DFT results

At the PBEsol level, trigonal Ni₂FeO₃ [No. 164] (+1.6% biaxial strain parallel to (101̄0)) (remark: not the ground state) shows a largest spin moment on one atom of 3.513 μB, an energy relative to the unstrained cell of 2.298 meV/atom and a mean in-plane stress, positive in tension of 2.676 GPa. In experiments on ZnCd5O6 (alloy, Fm-3m), the optical gap is 2.88 eV (film, optical absorption). At the HSE06 level, trigonal ZnCd₅O₆ [No. 164] (P = 20 GPa) shows a calculated band gap of 1.3 eV. At the PBE+D3(BJ) level, rhombohedral Mg₂AsBr [No. 160] (remark: without LO-TO splitting) shows a highest zone-center phonon frequency of 340 cm-1. According to MACE-MPA-0 (machine-learned potential), cubic IrPtSi [No. 216] has a longitudinal speed of sound in a polycrystal of 4.795 km/s, a transverse speed of sound in a polycrystal of 2.383 km/s and an elastic Debye temperature of 321.2 K. At the SevenNet-0 (machine-learned potential) level, tetragonal Co₈MoNb₃ [No. 115] shows a volume of 13 Å³/atom. At the PBEsol level, AgCuO4 [Amm2] (at 7.5 GPa) shows a density of states within about 0.2 eV of the Fermi level of 0.698 states/eV per atom. As measured, Li4SiO4 (P21/m) has a formation enthalpy of -552.5 kcal/mol (298 K, crystalline, from the elements). According to r²SCAN+D3(BJ), orthorhombic tetralithium orthosilicate [No. 63] (remark: doubtful: it includes the strain energy of another functional's geometry) has a formation energy of -2.6 eV/atom. According to Stillinger-Weber (force field), rhombohedral Zn₄CdS₄Se [No. 160] has a volume of 21 Å³/atom. According to PBEsol, tetragonal SnHfPb₂O₆ [No. 107] (P = 4 GPa) has a change in volume of -2.458 %. According to optB88-vdW, orthorhombic Nb₂Ti₂CN₃ [No. 47] (uniaxially strained by -1% along [010]) has a calculated band gap of 0.0 eV. At the CHGNet 0.3.0+D3(BJ) (machine-learned potential) level, trigonal Sn₂TiS₆ [No. 164] (-1.6% biaxial strain parallel to (0001)) shows an energy relative to the unstrained cell of 3.787 meV/atom and a mean in-plane stress, positive in tension of -1.672 GPa. Measurements on unstrained SiC (51-layer polytype, R3m) find a volume of 10.34 Å³/atom (diffraction). According to Tersoff (force field), 51R-SiC [R3m] (+3% biaxial strain in the (0001) plane) has a volume of 11 Å³/atom. At the LDA level, Ge9Si [R3m] (+2% uniaxial strain along [11-20]) shows a lattice constant a of 3.963 Å, a lattice constant c of 48.26 Å, a density of 5.112 g/cm³, a mean distance to the nearest neighbour of 2.417 Å, a shortest distance from Si to its first shell of neighbours of 2.382 Å and a longest distance from Si to its first shell of neighbours of 2.427 Å. At the AM05 level, rhombohedral ordered Ga₀.₅Al₀.₅Sb [No. 160] shows a volume of 29 Å³/atom. According to PBE, a two-dimensional structure of zinc dichloride has an electron affinity of 3.4 eV. According to SevenNet-l3i5 (machine-learned potential), hexagonal Pd₄GeTi [No. 187] has a lowest optical phonon at the zone centre (negative if imaginary) of 39.43 cm⁻¹. According to r²SCAN, Pb2Ge [Fm-3m] has a density of states within about 0.2 eV of the Fermi level of 0.289 states/eV per atom and a mean Fermi velocity of 7.753 10⁵ m/s. Experiment gives unstrained GaN (wurtzite, P63mc) a band gap of 3.39 eV (298 K). At the GW (G0W0 from PBE) level, wurtzite gallium(III) nitride (+2% [11̄00] uniaxial strain, lateral dimensions fixed) shows a calculated band gap of 2.3 eV. At the PBEsol level, Ge7Si9 [Pm] (+2.4% biaxial strain in the (010) plane) shows a lattice constant a of 8.026 Å, a lattice constant b of 3.882 Å, a lattice constant c of 12.03 Å, a density of 3.577 g/cm³, a mean distance to the nearest neighbour of 2.407 Å and a shortest distance from Ge to its first shell of neighbours of 2.418 Å. At the PBEsol level, tetragonal MgK₂H₄ [No. 139] (remark: without LO-TO splitting) shows a highest zone-center phonon frequency of 1192 cm-1. At the PBEsol level, KMoS2 [P-1] (+2% uniaxial strain along [100]) shows a longest distance from S to its first shell of neighbours of 2.591 Å and a mean transverse strain of -0.472 %. In the lab, Co (Fm-3m) shows a C11 of 225 GPa (298 K), a C12 of 160 GPa (298 K), a C44 of 92 GPa (298 K) and a Poisson's ratio of 0.337 (β (fcc), 298 K). In the lab, Co (P63/mmc) shows a longitudinal speed of sound of 5.88 km/s (293 K) and a transverse speed of sound of 3000 m/s. At the PBE level, Co [Fm-3m] shows an elastic constant C11 of 301.0 GPa, an elastic constant C12 of 176.3 GPa, an elastic constant C44 of 148.7 GPa, a Poisson's ratio (Hill average) of 0.292, a longitudinal speed of sound in a polycrystal of 6.335 km/s and a transverse speed of sound in a polycrystal of 3.430 km/s. According to r²SCAN, monoclinic NiScBaF₇ [No. 15] has a largest spin moment on one atom of 1.770 μB. According to PBE, Sc2AlGaO6 [R3] has a mean electron effective mass of 0.59 m_e. According to MACE-MPA-0+D3(BJ) (machine-learned potential), tetragonal Al₂BiLuO₆ [No. 123] (P = 2.5 GPa) has a volume of 10 Å³/atom. At the PET-OMat-S (machine-learned potential) level, LaAsP2 [C2/m] (+1.5% biaxial strain in the (010) plane) shows an energy relative to the unstrained cell of 3.190 meV/atom and a mean in-plane stress, positive in tension of 1.585 GPa. According to PBE+D3(BJ), a two-dimensional structure of lead diiodide has a lowest optical phonon at the zone centre (negative if imaginary) of 62.75 cm⁻¹. According to r²SCAN, cubic ordered Cd₀.₇₅Zn₀.₂₅S [No. 215] (+1% biaxial strain parallel to (001)) has an energy relative to the unstrained cell of 0.814 meV/atom and a mean in-plane stress, positive in tension of 0.545 GPa. According to PBEsol, monoclinic BiPb [No. 12] has a density of states within about 0.2 eV of the Fermi level of 0.542 states/eV per atom. In experiments on BiFeO3 (R3c), the ordered moment is 3.7 μB (perovskite, for Fe, neutron diffraction). At the PBEsol level, R-phase BFO shows a largest spin moment on one atom of 3.389 μB. At the PBE level, tetragonal VInBa₂O₆ [No. 123] shows a density of states within about 0.2 eV of the Fermi level of 0.085 states/eV per atom. According to PET-MAD-S 1.6 (machine-learned potential), tetragonal ordered BaCl₀.₄Br₁.₆ [No. 85] has a lowest optical phonon at the zone centre (negative if imaginary) of 38.15 cm⁻¹.